Calculated properties

the thorium rhodium silicide ThRh2Si2 (I4/mmm) was studied in DFT-PBEsol, where its atomic volume equals 16.7 Å³ per atom. the ruthenium cobalt silicide RuCoSi2 (P2_1) was studied in PET-OMat-S (machine-learned potential), where its atomic volume equals 12.1 Å³ per atom. Experiment gives PbS (Fm-3m) a volume of 25.86 Å³/atom (120 K, diffraction). rock-salt PbS was studied in DFT-r2SCAN, where its atomic volume equals 26.7 Å³ per atom. Experimentally, NbPSe (Immm) has a volume of 17.15 Å³/atom (diffraction). Within SevenNet-0 (machine-learned potential), NbPSe (C2/m) is found to have an atomic volume of 18.2 Å³ per atom. Zr2TiS3Se3 (R3) was studied in PET-OMAD-S+D3(BJ) (machine-learned potential), where its atomic volume equals 20.4 Å³ per atom. Experimentally, Bi2Te3 (R-3m) has a volume of 33.95 Å³/atom (diffraction). the bismuth telluride Bi2Te3 (R-3m) was studied in PET-OMAD-S+D3(BJ) (machine-learned potential), where its atomic volume equals 31.6 Å³ per atom. YAl2InN4 (Pmmm) was studied in revPBE, where its atomic volume equals 11.8 Å³ per atom. Sn4Tl2AgCuP8 (C2) was studied in PET-OMat-S (machine-learned potential), where its atomic volume equals 25.4 Å³ per atom. Ti2CN (P4/mmm) was studied in MACE-MPA-0 (machine-learned potential), where its atomic volume equals 9.8 Å³ per atom. the W-Ag compound W2Ag (P-3m1) was studied in EAM (force field), where its atomic volume equals 17.0 Å³ per atom. Within MACE-MPA-0 (machine-learned potential), HfRe2 (P63/mmc) is found to have an atomic volume of 17.3 Å³ per atom. Experimentally, Ga2O3 (C2/m) has a volume of 10.44 Å³/atom (273 K, diffraction). α-Ga2O3 was studied in PET-MAD-S 1.6+D3(BJ) (machine-learned potential), where its atomic volume equals 9.6 Å³ per atom.